Computed values

TaNi2Ru (I4/mmm) by r²SCAN → saturation magnetic polarisation Js 0.26 T, spin polarization at EF -17 %
Zr6MoIn5 (P2/m) by r²SCAN → reflectance at a wavelength of 450 nm 50 %, reflectance at a wavelength of 550 nm 53 %, reflectance at a wavelength of 633 nm 54 %, reflectance at a wavelength of 650 nm 54 %
Sb4O7 (P-1) by r²SCAN → formation energy per atom -1.41 eV/atom
C12H12CrO6 (R3) by r²SCAN+rVV10 → conduction-band density-of-states effective mass 14 mₑ, effective density of states at the conduction band edge at 300 K 1.4e+21 per cm³, ΔE to next CB 0.00 eV, mdh* 32 mₑ, effective density of states in the valence band at 300 K 4.5e+21 per cm³, splitting of the top two valence bands 0.00 eV
K2NaRhCl6 (P-3m1) by r²SCAN+rVV10 → K 3p orbital occupancy per atom 6.0, K 3p-band center vs. VBM (occupied states) -12.44 eV, Rh 4d orbital occupancy per atom 7.6, Rh 4d-band center vs. VBM (occupied states) -1.95 eV, Cl 3p orbital occupancy per atom 5.5, Cl 3p-band center vs. VBM (occupied states) -2.41 eV
La2RhAu3Ga4 (P-4m2) by r²SCAN → La 5d orbital occupancy per atom 2.0, occupied La 5d band centre relative to EF -2.59 eV, La 4f orbital occupancy per atom 0.2, occupied La 4f band centre relative to EF -1.92 eV, Rh 4d orbital occupancy per atom 8.4, occupied Rh 4d band centre relative to EF -2.27 eV
MgCo3In2 (P4/mmm) by r²SCAN → mean Bader effective charge QB of Mg 1.57 e, mean Bader effective charge QB of Co -0.63 e, mean Bader effective charge QB of In 0.15 e
B11 TiAg (P4/nmm) by r²SCAN → interband imaginary permittivity ε″ at 3 eV 15, interband imaginary permittivity ε″ at 5 eV 8.9
La2Pd2Pt4Si (I4/mmm) by r²SCAN → spectral extent of optical hyperbolicity 0.00 eV, avg. Im ε_inter for λ from 800 to 2500 nm 37
CsNi2S3 (P-3m1) by r²SCAN → single-crystal elastic constant C11 93.8 GPa, single-crystal elastic constant C12 27.9 GPa, single-crystal elastic constant C13 16.6 GPa, single-crystal elastic constant C33 38.1 GPa, single-crystal elastic constant C44 9.6 GPa, single-crystal elastic constant C14 1.5 GPa
SiP (silicon phosphide) (R-3m) by HSE → calculated smallest direct band-gap energy Eg,dir 2.72 eV, calculated fundamental gap including spin–orbit effects 1.10 eV [lab value: SiP (Cmc21): band gap = 1.71 eV]
Ag2MnSnBr6 (R-3) by r²SCAN+U+rVV10 → magnetization M 0.00 Bohr magnetons per atom
KTl3Br6 (P2_1/c) by r²SCAN+rVV10 → electron effective mass at 15° from the c axis 7.9 mₑ, electron effective mass at 15° from the normal to the bc plane 11 mₑ, electron effective mass along the b axis 13 mₑ
NiIrO4 (Cmmm) by r²SCAN+U → interband imaginary permittivity ε″ at 0.5 eV 7.2, interband imaginary permittivity ε″ at 0.75 eV 15, interband imaginary permittivity ε″ at 1 eV 15, interband imaginary permittivity ε″ at 1.25 eV 11, interband imaginary permittivity ε″ at 1.5 eV 12, interband imaginary permittivity ε″ at 2 eV 13
LaAsS (Pnma) by r²SCAN → S 3p orbital occupancy per atom 4.7, occupied S 3p band centre relative to EF -2.82 eV
RbHgTe (Imm2) by r²SCAN+rVV10 → Fermi-level density of states g(EF) in the presence of SOC 0.016 per eV per atom